formula  symmetry  lab value  method  remark  formation energy [eV per atom]
Ta<sub>2</sub>MoN<sub>3</sub>  R32  -  DFT (PBEsol)  -  -1.1
Si8CGe7  Amm2  -  RPBE  -  0.1
aluminum tetraoxycarbide  Cmc2<sub>1</sub>  formation enthalpy = -2303 kJ/mol (powder, 298.15 K, vapour pressure measurements)  DFT (PBEsol)  -  -2.3
Ni<sub>2</sub>PClBr<sub>2</sub>  Pmm2  -  PET-OMat-S (machine-learned potential)  doubtful: it includes the strain energy of another functional's geometry  -0.3